First-principles data

At the DFT-r2SCAN level, Fe₂BiScO₆ (P4/mmm, tetragonal) shows a density of states within about 0.2 eV of the Fermi level of 0.476 states/eV per atom, a spin polarisation near the Fermi level of -56.59 % and a largest spin moment on one atom of 2.955 μB. According to DFT-PBE, FeMnTi₂ (P4/mmm, tetragonal) has a density of states within about 0.2 eV of the Fermi level of 0.623 states/eV per atom, a mean Fermi velocity of 3.903 10⁵ m/s, a spin polarisation near the Fermi level of -45.37 % and a largest spin moment on one atom of 0.745 μB. At the rigid-ion Morse (force field) level, ZnMgO₂ (P-6m2, hexagonal) (+1.6% uniaxial strain along [0001], other dimensions held) shows a lowest optical phonon at the zone centre (negative if imaginary) of 211.9 cm⁻¹. According to GFN1-xTB (tight binding), SnSi3 (P-3m1) (-1.5% biaxial strain in the (10-10) plane) has an energy relative to the unstrained cell of 4.725 meV/atom and a mean in-plane stress, positive in tension of -2.156 GPa. According to SevenNet-l3i5 (machine-learned potential), Al₂Co₃Ru₃ (P-6m2, hexagonal) has a bulk modulus of 211 GPa. According to EAM (force field), L12 Ni3Fe (Pm-3m) has an energy relative to the R-3m structure of -104.2 meV/atom. At the DFT-PBEsol level, CrMoAs₄ (P2, monoclinic) shows a calculated band gap of 0.00 eV. According to GW (G₀W₀@PBE), Al₃ScO₆ (R3, rhombohedral) has a calculated smallest direct gap of 7.994 eV. According to PET-OMAD-S (machine-learned potential), Nb2C (P-3m1) (+0.75% uniaxial strain along [11-20]) has a volume of 13.8 Å³/atom. In experiments on unstrained SiO2 (Fd-3m), the volume is 15.04 Å³/atom (diffraction). At the DFT (LDA) level, high cristobalite (SiO₂) (-1.2% uniaxial strain along [111]) shows a volume of 16.9 Å³/atom. According to DFT-PBEsol, SnBi₂PbO₆ (R32, rhombohedral) (at 7.5 GPa) has a change in volume of -8.128 %. At the rigid-ion Morse (force field) level, TiSnBa₂O₆ (P4mm, tetragonal) (remark: doubtful) shows a volume of 13.4 Å³/atom. According to DFT (LDA), PdLiNaH₄ (I-4m2, tetragonal) (remark: doubtful) has a hole mass (harmonic mean over directions) of 1.575 m_e. At the PBE+D3 level, ilmenite SnCdO₃ (remark: doubtful: it includes the strain energy of another functional's geometry) shows an energy relative to the R32 structure of -43.05 meV/atom. According to DFT-r2SCAN, Co₂LiO₄ (Imma, orthorhombic) (remark: not the ground state; doubtful: it includes the strain energy of another functional's geometry) has a formation energy of -1.39 eV/atom. According to MACE-MPA-0 (machine-learned potential), AgAl3 (C2/m) (started as P-1) has a formation energy of 0.00 eV/atom. According to DFT-PBEsol, Al₆WTi (P4/mmm, tetragonal) has an elastic constant C33 of 277.2 GPa, an elastic constant C44 of 106.0 GPa, a Poisson's ratio (Hill average) of 0.204, a longitudinal speed of sound in a polycrystal of 6.958 km/s, a transverse speed of sound in a polycrystal of 4.243 km/s and an elastic Debye temperature of 564.6 K. At the PW91 level, Nb₂Mo₂CN₃ (P3m1, trigonal) shows a density of states within about 0.2 eV of the Fermi level of 0.340 states/eV per atom. According to PET-MAD-S 1.6 (machine-learned potential), Sc₂MgS₄ thiospinel (on the lattice of MgIn2S4) has a lowest optical phonon at the zone centre (negative if imaginary) of 105.2 cm⁻¹. According to rev-vdW-DF2, PtReSe4 (P3m1) has a density of states within about 0.2 eV of the Fermi level of 0.549 states/eV per atom, a spin polarisation near the Fermi level of 77.53 % and a largest spin moment on one atom of 0.847 μB. At the PET-OMat-S (machine-learned potential) level, AlFeLa₂O₆ (R-3, rhombohedral) (remark: without LO-TO splitting) shows a highest zone-center phonon frequency of 598 cm-1. At the DFT-PBEsol level, Al₃ZnNi₄ (P4/mmm, tetragonal) shows a volume of 11.7 Å³/atom. According to DFT-PBE, NdNaS₂ (R-3m, rhombohedral) (remark: without LO-TO splitting) has a highest zone-center phonon frequency of 243 cm-1. According to DFT-PBEsol, InAlO3 (R-3) has a static dielectric constant of 12.1.